Calculated properties

| Crystal | Symmetry | Case | Theory | Remark | Result | observed |
|---|---|---|---|---|---|---|
| tetragonal ordered Sr0.75Ca0.25F2 | #139 | - | r2SCAN meta-GGA | - | formation energy -4.2 eV per atom | - |
| rhombohedral ScZnAlO4 | #160 | uniaxial strain ε = -2.4% along [0001] | r2SCAN meta-GGA | - | mean transverse strain 0.787 % | - |
| tetragonal Cu2AgZn | #123 | - | DFT-LDA | - | volume 13 Å³ per atom | - |
| AlRu | P4/mmm | - | GGA-PBEsol | - | density of states within about 0.4 eV of the Fermi level 0.751 states/eV per atom; Drude plasma energy (mean over directions) 7.910 eV; resistivity times mean free path, ρλ (mean over directions) 5.497 10⁻¹⁶ Ω m²; Drude plasma energy (in the basal plane) 7.852 eV; Drude plasma energy (along c) 7.908 eV; resistivity times mean free path, ρλ (in the basal plane) 5.582 10⁻¹⁶ Ω m² | - |
| rhombohedral AuInPd | #166 | - | GGA-PBEsol | - | calculated band gap 0.0 eV | - |
| orthorhombic zinc aluminate | #63 | - | HSE06 hybrid DFT | - | calculated smallest direct gap 5.750 eV | - |
| tetragonal Mo2Al | #139 | - | rVV10 | - | density of states within about 0.2 eV of the Fermi level 0.878 states/eV per atom; mean Fermi velocity 3.142 10⁵ m/s | - |
| tetragonal In2Ga2P3As | #115 | - | r2SCAN meta-GGA | without LO-TO splitting | highest zone-center phonon frequency 354 cm⁻¹ | - |
| Y3Rh2In | P4/mmm | - | GGA-PBEsol | - | resistivity at 300 K 21 μΩ cm | - |
| NbRu2Al | Fm-3m | - | r2SCAN meta-GGA | without LO-TO splitting | highest zone-center phonon frequency 307 cm⁻¹ | - |
| cubic magnesium dioxide | #205 | uniaxial strain ε = -3% along [001] | HSE06 hybrid DFT | - | lowest optical phonon at the zone centre (negative if imaginary) 223.2 cm⁻¹ | - |
| tetragonal ordered Ga0.2Al0.8P | #82 | +1% equibiaxial strain in (110), other strain components zero | GFN1-xTB (tight binding) | - | energy relative to the unstrained cell 2.037 meV/atom; mean in-plane stress, positive in tension 1.507 GPa | - |
| tetragonal ZrNbGe2Sb2 | #99 | - | rev-vdW-DF2 | - | density of states within about 0.2 eV of the Fermi level 0.315 states/eV per atom; shear modulus (Hill average) 75.83 GPa; Young's modulus (Hill average) 183.3 GPa; elastic constant C11 180.9 GPa; elastic constant C12 68.71 GPa; elastic constant C13 57.16 GPa | - |
| orthorhombic ordered Sn0.4Si0.1Ge0.5 | #44 | -2% (010) biaxial strain | r2SCAN meta-GGA | without LO-TO splitting | highest zone-center phonon frequency 358 cm⁻¹ | - |
| cubic lithium hexafluorophosphate | #225 | - | GGA-PBEsol | without LO-TO splitting | highest zone-center phonon frequency 801 cm⁻¹ | - |
| monoclinic CoCu2 | #12 | - | GGA-PBEsol | - | longitudinal speed of sound in a polycrystal 5.407 km/s; transverse speed of sound in a polycrystal 2.691 km/s; elastic Debye temperature 403.3 K | - |
| orthorhombic Cr3B4 | #71 | - | HSE06 hybrid DFT | - | calculated band gap 0.0 eV | band gap = 0 eV (metallic, no gap) |
| tetragonal TlAlPAs | #115 | - | PET-MAD-S 1.6 (machine-learned potential) | - | formation energy -0.3 eV per atom | - |
| monoclinic Zn2Pb2SeS3 | #6 | - | HSE06 hybrid DFT | - | volume 25 Å³ per atom | - |
| cubic MgLaCuZn | #216 | - | GGA-PBEsol | - | elastic constant C44 25.60 GPa; Drude plasma energy (mean over directions) 3.337 eV; resistivity times mean free path, ρλ (mean over directions) 21.11 10⁻¹⁶ Ω m²; Poisson's ratio (Hill average) 0.320; longitudinal speed of sound in a polycrystal 4.056 km/s; transverse speed of sound in a polycrystal 2.087 km/s | - |
| cubic tetrafluorogermane | #217 | under 6 GPa | DD-RSH-CAM | - | calculated smallest direct gap 12.94 eV | - |
| HfNb2C2 | R-3m | - | rVV10 | doubtful: it includes the strain energy of another functional's geometry | formation energy -0.7 eV per atom | - |
| tetragonal AgCuZnSiSe4 | #82 | -1% (100) biaxial strain | r2SCAN meta-GGA | - | volume 22 Å³ per atom | - |
| tetragonal Rb2MoOBr5 | #107 | with the lattice vectors of Cs2MoOBr5 | DD-PBE0 | - | net magnetic moment 0.1 μB per atom | - |
| rhombohedral BaCa2Si6 | #148 | - | GGA-PBEsol | - | longitudinal speed of sound in a polycrystal 5.887 km/s; transverse speed of sound in a polycrystal 3.382 km/s; elastic Debye temperature 397.5 K | - |
| wurtzite zinc telluride | #186 | +2.4% equibiaxial strain in (0001), other strain components zero | r2SCAN meta-GGA | - | energy relative to the unstrained cell 11.61 meV/atom; mean in-plane stress, positive in tension 2.653 GPa | - |
| cubic indium mononitride | - | - | DFT-LDA | - | volume 15 Å³ per atom | InN (P63mc): volume = 15.39 Å³/atom (diffraction) |
| trigonal Ti2Mo2Se5Te3 | #156 | +3% (0001) biaxial strain | r2SCAN+rVV10 | - | strain normal to the (0001) plane -1.571 % | - |
| orthorhombic CrMo2Os6Si3 | #71 | with the lattice vectors of CrMo2Fe6Si3 | GGA-PBEsol | - | mean distance to the nearest neighbour 2.406 Å; mean distance from the Os site to its 14 nearest neighbours 2.615 Å | - |
| AuSn | P-6m2 | on the lattice of AuAl | GGA-PBEsol | without LO-TO splitting | highest zone-center phonon frequency 208 cm⁻¹ | - |
| trigonal Ba3FeBi2O9 | #164 | [11-20]–[1-100] shear strain: +6.75% | MGGAC | - | density of states within about 0.4 eV of the Fermi level 0.072 states/eV per atom; spin polarisation near the Fermi level -38.93 %; largest spin moment on one atom 4.044 μB | - |
| NaO3 | Imm2 | - | r2SCAN meta-GGA | - | lattice constant a 3.067 Å; lattice constant b 5.431 Å; lattice constant c 5.916 Å; density 2.392 g/cm³; mean distance to the nearest neighbour 1.599 Å | a = 3.507 Å (powder X-ray diffraction, on the paper's own axes) |